First-principles data

NbWB2 (Pmc21) by DFT-LDA → V/N 10.6 Å³/atom
Pd3S (Cmcm) by DFT (PBEsol) (remark: without LO-TO splitting) → maximum zone-center phonon frequency (no LO-TO splitting) 379 cm⁻¹
HfAuIn (F-43m) by PET-OMat-S (machine-learned potential) → longitudinal sound velocity vl (polycrystalline) 3.849 km s⁻¹, vt (polycrystal) 2.020 km s⁻¹, θD from elastic constants 238.3 K
SrZnO2 (strontium zinc oxide) (R-3m), +2% (10-10) biaxial strain by DD-RSH-CAM+SOC → calculated E_gap 5.48 eV [observed: SrZnO2 (Pnma): band gap = 3.95 eV (nanostructure, optical absorption edge)]